Computed values

crystal	space group	case	experiment	method	remark	result
Ba2FeVO6	Pmm2	-	-	PET-OMat-S (machine-learned potential)	-	mean atomic volume 13.4 Å³ per atom
CdHgSTe	P3m1	-1% biaxial strain in the (0001) plane	-	SevenNet-l3i5 (machine-learned potential)	without LO-TO splitting	maximum zone-center phonon frequency (no LO-TO splitting) 243 cm-1
Ca3Ga8	Immm, #71	(001) plane strained biaxially by +2%	-	PBEsol	-	mean atomic volume 21.4 Å³ per atom
face-centered cubic Ag	-	-	-	r2SCAN	-	electronic DOS in a window of about ±0.2 eV centered on the Fermi energy 0.249 states/eV per atom; mean magnitude of the group velocity on the Fermi surface 14.98 10⁵ m/s
MnP-type NiGe	-	ε_[100] = +1.6%, uniaxial	unstrained NiGe (Pnma): volume 13.40 Å³/atom (diffraction)	PBEsol	-	mean atomic volume 13.2 Å³ per atom
rock-salt PbSe	-	-	band gap 0.26 eV (NaCl type, at L)	B3LYP	-	calculated band-gap energy 1.03 eV
HfNb2Fe3Ga6	Immm, #71	-	-	PBE	-	unit-cell edge length a 5.134 Å; unit-cell parameter b 8.271 Å; unit cell dimension c 17.07 Å
V3Se4S2	-	2D sheet, using the Sn3Se4S2 cell parameters	-	PBE	-	work function Φ 5.56 eV
TaW3S8	P-6m2	-	-	r²SCAN+D3(BJ)	-	electronic DOS in a window of about ±0.4 eV centered on the Fermi energy 0.165 states/eV per atom
HfMoTi	Pnma, #62	external pressure of 10 GPa	-	PBE	-	unit-cell edge length a 5.658 Å; unit-cell parameter b 4.466 Å; unit cell dimension c 8.118 Å; crystal density 10.44 g/cc; ⟨dNN⟩ 2.730 Å; Mo-site bond length averaged over the 9 nearest neighbours 2.806 Å
TiZrN2	P4/mmm, #123	-	-	PBE	-	mean atomic volume 11.0 Å³ per atom
CsMnAlF6	Imma, #74	-	-	r2SCAN	-	largest on-site spin moment 4.630 Bohr magnetons